Simulation summary

beta-HgS (F-43m) by DFT (PBEsol) => volume per atom 25 Å³/atom; vs observed: volume = 25.05 Å³/atom (diffraction)